1. alpha-trizinc diphosphide (P42/nmc), (001) biaxial strain, ε = +1%: PET-OMat-S+D3(BJ) (machine-learned potential) atomic volume 18.1 Å³/atom; vs experiment: unstrained Zn3P2 (P42/nmc): volume = 18.59 Å³/atom (diffraction)
2. TaTi2IrO8 (Pmmm): DFT (LDA) (remark: doubtful: it includes the strain energy of another functional's geometry) enthalpy of formation -2.77 eV atom⁻¹
3. Al3Ga3WO12 (R3): PET-OMAD-S (machine-learned potential) atomic volume 9.5 Å³/atom
4. Ag2Ni3Sn2 (C2/m): DFT-PBE DOS within ~0.2 eV of E_F 0.635 states/eV per atom
5. CdSnO2 (P4mm): PBE+D3(BJ) conduction-band effective mass 0.37 mₑ
6. Zr3C2 (P63/mmc): PET-MAD-S 1.6 (machine-learned potential) atomic volume 16.0 Å³/atom
7. In4Al2As3Sb3 (Cm): PET-OMat-S (machine-learned potential) bulk modulus K 45 GPa
8. Ti2CSn MAX phase: WC (remark: without LO-TO splitting) highest-frequency Γ mode without LO–TO splitting 626 1/cm